DFT results

In experiments on LiInS2 (Pna21), the volume is 22.43 Å³/atom (diffraction). Calculations on LiInS2 (Pna21) with HSE06+D3 yield an average volume per atom of 21.6 Å³/atom.
When Ba2 In1 Te5 Y1 (Cmc21) is measured, the volume is 35.49 Å³/atom (153 K, diffraction). Calculations on Ba2 In1 Te5 Y1 (Cmc2₁, orthorhombic) with rev-vdW-DF2 yield an average volume per atom of 36.0 Å³/atom.
Calculations on CrOCl (Pmmn) with LDA yield an average volume per atom of 14.6 Å³/atom.
Measurements on FeSe (P4/nmm) find a volume of 19.65 Å³/atom (293 K, diffraction). Calculations on beta-iron selenide (P4/nmm, tetragonal) with BLYP (remark: it relaxed far from the starting structure) yield an average volume per atom of 45.6 Å³/atom.
Experiment gives BAs (F-43m) a volume of 13.63 Å³/atom (diffraction). With PBEsol, we obtain for cubic boron arsenide an average volume per atom of 13.5 Å³/atom.
When HgF (I4/mmm) is measured, the volume is 18.25 Å³/atom (diffraction). With optB88-vdW, we obtain for HgF (I4/mmm) an average volume per atom of 19.1 Å³/atom.
Experiment gives Na2In2SiS6 (Cc) a volume of 24.43 Å³/atom (293 K, diffraction). Calculations on Na2In2SiS6 (Cc) with rVV10 yield an average volume per atom of 25.0 Å³/atom.
Calculations on F6 Gd1 K3 (P2₁/c, monoclinic) with r2SCAN+rVV10 yield an average volume per atom of 18.4 Å³/atom.
In experiments on LuPO4 (I41/amd), the volume is 11.45 Å³/atom (diffraction). Calculations on zircon-type lutetium phosphate with vdW-DF-cx yield an average volume per atom of 11.5 Å³/atom.
With OFR2, we obtain for 1T-vanadium diselenide an average volume per atom of 19.7 Å³/atom.
Experimentally, Ni2ZrSn (Fm-3m) has a volume of 15.38 Å³/atom (diffraction). Calculations on Ni2ZrSn (Fm-3m) with RPBE yield an average volume per atom of 16.1 Å³/atom.
With r2SCAN, we obtain for In3 Lu5 (P6₃/mcm, hexagonal) an average volume per atom of 27.1 Å³/atom.
Measurements on RbInS2 (C2/c) find a volume of 29.33 Å³/atom (diffraction). With MS2, we obtain for RbInS2 (C2/c) an average volume per atom of 30.0 Å³/atom.
Measurements on Zn3As2 (P42/nmc) find a volume of 20.33 Å³/atom (diffraction). With HSE06, we obtain for Zn3As2 (P42/nmc) an average volume per atom of 21.0 Å³/atom.
Experimentally, VCl3 (R-3) has a volume of 22.62 Å³/atom (diffraction). Calculations on VCl3 (R-3) with MS2 yield an average volume per atom of 24.8 Å³/atom.
Measurements on ScF3 (Pm-3m) find a volume of 16.15 Å³/atom (300 K, diffraction). Calculations on ScF3 (Pm-3m) with PBE yield an average volume per atom of 16.8 Å³/atom.
In experiments on SrB4O7 (Pmn21), the volume is 8.37 Å³/atom (diffraction). Calculations on SrB₄O₇ (strontium tetraborate) (Pmn2₁, orthorhombic) with PBE yield an average volume per atom of 8.6 Å³/atom.
Calculations on Ag₂WO₄ (silver tungstate) (Pnn2, orthorhombic) with r2SCAN yield an average volume per atom of 13.6 Å³/atom.
Experimentally, H3 O6 Rb1 Se2 (P212121) has a volume of 13.84 Å³/atom (diffraction). With MS2, we obtain for H3 O6 Rb1 Se2 (P2₁2₁2₁, orthorhombic) an average volume per atom of 14.2 Å³/atom.
When La3 Lu1 Se6 (Pnnm) is measured, the volume is 26.68 Å³/atom (193 K, diffraction). With BEEF-vdW, we obtain for La3 Lu1 Se6 (Pnnm, orthorhombic) an average volume per atom of 28.0 Å³/atom.
Measurements on AgGaSe2 (I-42d) find a volume of 24.42 Å³/atom (diffraction). With HSE06+D3, we obtain for chalcopyrite silver gallium selenide (I4̄2d, tetragonal) an average volume per atom of 24.0 Å³/atom.
With vdW-DF3-opt2, we obtain for chromium aluminum carbide MAX phase an average volume per atom of 11.0 Å³/atom.
In the lab, Bi1 O9 Sm1 W2 (Pnma) shows a volume of 14.09 Å³/atom (293 K, diffraction). With PBEsol, we obtain for Bi1 O9 Sm1 W2 (Pnma, orthorhombic) an average volume per atom of 14.0 Å³/atom.
When BeAl2O4 (Pnma) is measured, the volume is 8.14 Å³/atom (diffraction). With PBE, we obtain for BeAl₂O₄ (beryllium aluminate) (Pnma, orthorhombic) an average volume per atom of 8.4 Å³/atom.
Experimentally, TiPt (Pm-3m) has a volume of 16.26 Å³/atom (diffraction). Calculations on B19 TiPt (Pmma, orthorhombic) with B3LYP yield an average volume per atom of 15.9 Å³/atom.
Experimentally, LaS (Fm-3m) has a volume of 24.24 Å³/atom (diffraction). Calculations on rock-salt LaS (Fm-3m) with PBE+D3 yield an average volume per atom of 24.6 Å³/atom.
As measured, AsI3 (R-3) has a volume of 40.19 Å³/atom (diffraction). Calculations on AsI₃ (arsenic triiodide) (R3̄, rhombohedral) with PBEsol (remark: it relaxed far from the starting structure) yield an average volume per atom of 36.6 Å³/atom.
Measurements on SrMg3SiN4 (I41/a) find a volume of 12.40 Å³/atom (293 K, diffraction). With LDA, we obtain for SrMg3SiN4 (I41/a) an average volume per atom of 12.1 Å³/atom.
When PrH2 (Fm-3m) is measured, the volume is 13.99 Å³/atom (diffraction). With PBEsol, we obtain for PrH₂ (praseodymium dihydride) (Fm3̄m, cubic) an average volume per atom of 13.8 Å³/atom.
As measured, BaB6 (Pm-3m) has a volume of 11.11 Å³/atom (diffraction). Calculations on BaB₆ (barium hexaboride) (Pm3̄m, cubic) with revPBE yield an average volume per atom of 11.3 Å³/atom.
Experimentally, Rb2O (Fm-3m) has a volume of 25.52 Å³/atom (diffraction). Calculations on antifluorite rubidium oxide with BEEF-vdW yield an average volume per atom of 28.1 Å³/atom.
In experiments on Cs4PbBr6 (R-3c), the volume is 42.84 Å³/atom (diffraction). Calculations on rhombohedral tetracesium lead hexabromide with r2SCAN yield an average volume per atom of 43.7 Å³/atom.